First-principles data

Compound & Space group & System & lab value & Theory & Remark & Result \\
\hline
BeCdZn2S4 & #121 & - & - & B3LYP+SOC & without LO-TO splitting & highest optical phonon frequency at Γ 486 cm-1 \\
HfSiC2 & #160 & - & - & LAK & - & mean atomic volume 13 Å³/atom \\
RbCaSbCl6 & P312 & - & - & MACE-MPA-0+D3(BJ) (machine-learned potential) & - & shear modulus (VRH average) 5.23 GPa; modulus of elasticity (Hill average) 13.80 GPa; elastic stiffness constant C11 28.63 GPa; elastic stiffness constant C12 16.70 GPa; elastic stiffness constant C13 10.66 GPa; elastic stiffness constant C33 9.79 GPa \\
BeCd4Se3Te2 & Imm2 & - & - & HSE06 & - & electron effective mass m* 0.13 m₀ \\
β-germanium nitride & - & - & Ge3N4 (Fd-3m): highest zone-centre phonon = 856 cm⁻¹ (powder, Raman spectroscopy) & r²SCAN & without LO-TO splitting & highest optical phonon frequency at Γ 916 cm-1 \\
YPd2In & Fm-3m & - & - & HSE06 & - & formation enthalpy -1.0 eV/atom \\
In4AlN5 & #160 & ε_[1-100] = -1.5%, uniaxial & - & PET-OMat-S (machine-learned potential) & - & mean atomic volume 15 Å³/atom \\
Ga4Se3S & #186 & - & - & rVV10 & - & electron effective mass m* 0.10 m₀ \\